DFT results

At the B3LYP level, orthorhombic Pb2FeNbO6 (#25) (in the ferromagnetic phase) (remark: doubtful: the run may have ended in a false, metastable or unconverged electronic or spin state) shows a maximum spin magnetic moment on a single atom of 3.821 μB. In experiments on PbFe0.5Nb0.5O3 (alloy, rhombohedral perovskite, R3), the ordered moment is 0.8 μB (polycrystal, for Fe, 77 K, neutron diffraction).
At the GLLB-SC level, monoclinic HfO2 (P21/c) shows a calculated smallest direct gap of 6.939 eV. Experimentally, it has a smallest direct gap of 5.61 eV (monoclinic, powder, 300 K, diffuse reflectance).
At the GGA-PBEsol level, tetragonal Sr2TiZrO6 (#123) (keeping the Ca2TiZrO6 lattice) shows an electron effective mass m* of 0.57 m0.
According to GGA-PBEsol, orthorhombic SnGe7 (#25) has a volume of 24 Å³/atom.
At the r²SCAN level, rhombohedral Al2AsSb (#160) ((0001) biaxial strain, ε = -0.8%) shows a directional harmonic mean hole mass ⟨1/m_h*⟩⁻¹ of 0.220 m0.
According to GGA-PBE, orthorhombic Pt4Ni2Ge2Si (#38) ((001) biaxial strain, ε = -1%) has a calculated electronic band gap of 0.0 eV.
According to GGA-PBEsol, orthorhombic Hf3Ni2Si3 (#63) ((001) biaxial strain, ε = -2%) has a distance from nickel to the furthest atom in its first coordination sphere of 2.353 Å and an out-of-plane strain ε_⊥ for the (001) orientation of 1.461 %.
At the r²SCAN level, orthorhombic Sr4ZrCr3O12 (#65) shows a maximum spin magnetic moment on a single atom of 2.080 μB.
At the GGA-PBE level, tetragonal TiPtSiP (#129) shows a calculated electronic band gap of 0.0 eV.
At the GGA-PBEsol level, monoclinic Ge3Si3N8 (#5) shows a calculated electronic band gap of 2.9 eV.
At the GGA-PBEsol level, trigonal In2GaAlO4 (#164) shows a formation energy from the elements of -1.9 eV atom⁻¹.
At the vdW-DF level, SnCuS2 (P4mm) (at 2 GPa) shows a mean density of states in a window of roughly ±0.4 eV centred on E_F of 0.371 states/eV per atom.
At the GGA-PBEsol level, CdI2-type PdTe2 (uniaxial strain ε = +1% along [1-100]) shows a lowest ω_opt(Γ) (< 0 if imaginary) of 75.90 cm^-1.
At the PET-OMat-S (machine-learned potential) level, orthorhombic FePd3 (#47) shows a formation energy from the elements of -0.1 eV atom⁻¹. In experiments on FePd3 (Pm-3m), the formation enthalpy is -63.99 kJ/mol (high-temperature direct synthesis calorimetry).
At the r²SCAN level, tetragonal W2GeSiO8 (#82) shows a volume of 10 Å³/atom.
At the HSE06@PBE level, GeSi5N8 (Pm) (-0.8% uniaxial strain along [100]) shows a calculated smallest direct gap of 5.627 eV.
At the HSE level, monoclinic MnZnS2 (#8) ((010) biaxial strain, ε = -1%) shows a maximum spin magnetic moment on a single atom of 4.339 μB.
According to rigid-ion Morse (force field), hexagonal BaTiO3 (#194) ((0001) biaxial strain, ε = -2%) has a volume of 13 Å³/atom. Measurements on unstrained BaTiO3 (P63/mmc) find a volume of 13.21 Å³/atom (296 K, diffraction).
At the PBE+D3(BJ) level, monoclinic WTiS3Se (#8) shows a volume of 18 Å³/atom.
At the PET-OMAD-S (machine-learned potential) level, cubic Cr3Ge (#223) ((001) biaxial strain, ε = +2%) shows a strain energy of 13.22 meV per atom and an average in-plane normal stress (+ tensile, − compressive) of 8.846 GPa.
According to rVV10, trigonal Hf3TiS5Se3 (#156) (remark: doubtful: the gap is so narrow that the bands may be inverted) has a directional harmonic mean hole mass ⟨1/m_h*⟩⁻¹ of 0.168 m0.
At the GGA-PBEsol level, InGa2PBi2 (I-4m2) (-1% uniaxial strain along [100]) shows a c of 18.89 Å, a calculated density of 6.675 g/cm3, an average nearest-neighbor distance ⟨d_NN⟩ of 2.613 Å, a minimum first-shell distance around Ga of 2.472 Å, a distance from gallium to the furthest atom in its first coordination sphere of 2.705 Å and a mean lateral strain ε_lat of 0.360 %.
According to SevenNet-0 (machine-learned potential), CuBaH3 (Pm-3m) has a volume of 12 Å³/atom.
According to r2SCAN+rVV10, hexagonal Ti6GaSb (#187) (at 7.5 GPa) has a calculated electronic band gap of 0.0 eV.
According to DFT-LDA, monoclinic RuCoAl2 (#4) has a minimum first-shell distance around Ru of 2.434 Å and a distance from ruthenium to the furthest atom in its first coordination sphere of 2.882 Å.
According to GW (G₀W₀@PBE), orthorhombic SiSe2 (#72) has a calculated smallest direct gap of 3.147 eV.
At the MEAM (force field) level, L12 PtNi3 (at 2 GPa) shows a volume of 12 Å³/atom.
According to rev-vdW-DF2, orthorhombic SnGeTe4 (#36) has a mean density of states in a window of roughly ±0.4 eV centred on E_F of 0.450 states/eV per atom.
According to PBE0@PBE, monoclinic Si3CO8 (#5) ((001) biaxial strain, ε = -1.5%) has a calculated electronic band gap of 8.7 eV.
At the GGA-PBEsol level, zincblende AlP shows a volume of 20 Å³/atom.
According to r²SCAN, hexagonal MnSi (#194) (initially NiAs-type) (remark: doubtful: it includes the strain energy of another functional's geometry) has a relative total energy (P213 phase taken as zero) of 202.6 meV per atom.
At the DFT-LDA level, orthorhombic WGe2SiO8 (#44) (at 4 GPa) shows a volume of 9 Å³/atom.